First-principles data

Q: What does hybrid DFT (HSE06) give for OsAsPo [P2<sub>1</sub>/c]?
A: The calculated band-gap energy is 1.24 eV.

Task: estimate the hybrid DFT (HSE06) result for AlSiCN [P3m1].
Answer: calculated band-gap energy 2.71 eV

Q: What does HSEsol give for BeAl2S4 [Fd-3m]?
A: The calculated band-gap energy is 3.07 eV.

In the lab, KF (Fm-3m) shows a band gap of 10.8 eV.
Q: What does GW (G₀W₀@r2SCAN) give for B1 KF (start: r²SCAN)?
A: The calculated band-gap energy is 10.63 eV.

Q: What does hybrid DFT (HSE06) give for NbLi<sub>3</sub>O<sub>4</sub> [I-42m]?
A: The calculated band-gap energy is 7.09 eV.

Q: What does DD-RSH-CAM with spin-orbit coupling give for SnSr<sub>3</sub>Se<sub>4</sub> [Fmm2]?
A: The calculated band-gap energy is 1.91 eV.

Q: What does DFT (r2SCAN) give for CoZr<sub>2</sub>S [P2<sub>1</sub>/m] (ISPIN = 1)?
A: The calculated band-gap energy is 0.00 eV.

Q: What does an optimally tuned hybrid give for quartz-type BPO<sub>4</sub> [P3<sub>1</sub>21]?
A: The calculated band-gap energy is 11.48 eV.

Q: What does r2SCAN+U give for LiCrVO3 [C2]?
A: The calculated band-gap energy is 1.61 eV.

Q: What does hybrid DFT (HSE06) give for Y<sub>2</sub>Sr<sub>2</sub>As<sub>3</sub>Cl [R-3m]?
A: The calculated band-gap energy is 0.52 eV.

When TaBiBa2O6 (R-3) is measured, the band gap is 3.2 eV (film, 40 nm, optical absorption).
Task: estimate the DD-r2SCANH with spin-orbit coupling result for TaBiBa<sub>2</sub>O<sub>6</sub> [R-3].
Answer: calculated band-gap energy 3.55 eV

Task: estimate the r2SCAN+rVV10 result for orthorhombic BaI<sub>2</sub> [Pnma].
Answer: calculated band-gap energy 3.65 eV

Task: estimate the hybrid DFT (HSE06) result for MoLa<sub>3</sub>N<sub>5</sub> [I4/mcm].
Answer: calculated band-gap energy 1.48 eV

Q: What does DFT (r2SCAN) give for PdZrP [P6<sub>3</sub>/mmc]?
A: The calculated band-gap energy is 0.00 eV.

Task: estimate the hybrid DFT (HSE06) result for GeC<sub>4</sub>F<sub>2</sub> [P2<sub>1</sub>].
Answer: calculated band-gap energy 0.00 eV

Q: What does hybrid DFT (HSE06) give for AuRbBr<sub>6</sub> [F-43m]?
A: The calculated band-gap energy is 0.45 eV.